First-principles data

With r2SCAN, we obtain for a neutral germanium-on-tellurium antisite defect (Ge_Te) in alpha-GeTe (space group R3m, No. 160) (Ge-rich chemical potentials, 32 atoms per supercell, biaxial ε∥ = -1.5% in (0001)) (remark: doubtful: it includes the strain energy of another functional's geometry) a formation energy of 1.17 eV.
With PBEsol, we obtain for the (110) BaNi2As2 surface (space group C2/m, No. 12) (11.8 Å slab) a density of states N(E) averaged over approximately EF ± 0.2 eV of 0.607 states/eV per atom.
Calculations on the (010) W2Mo surface (space group Fmmm, No. 69) (11.3 Å slab) with EAM (force field) yield a surface energy per unit area of 2.43 J/m2.
With r2SCAN, we obtain for the (110) CsCl-type TiCo surface (6.3 Å slab) (remark: doubtful) a net magnetization of 0.10 Bohr magnetons per atom.
Calculations on MgAl2H8 (space group P-3m1, No. 164) with SevenNet-0+D3(BJ) (machine-learned potential) yield a formation enthalpy of -0.06 eV/atom. Experimentally, MgAl2H8 (P-3m1) has a formation enthalpy of -70.6 kJ/mol (powder, 298.15 K, calorimetry).
Calculations on RuIr3Si8 (space group Cmmm, No. 65) with PBEsol yield a density of states N(E) averaged over approximately EF ± 0.4 eV of 0.442 states/eV per atom.
Calculations on rock salt LiF with HSE06+D3(BJ) yield a calculated Eg^dir of 12.34 eV. When it is measured, the band gap is 14.0 eV (rock-salt, approximate).
With LDA, we obtain for TiNbRu4Al2 (space group R-3m, No. 166) (remark: doubtful) a density of states N(E) averaged over approximately EF ± 0.4 eV of 0.447 states/eV per atom.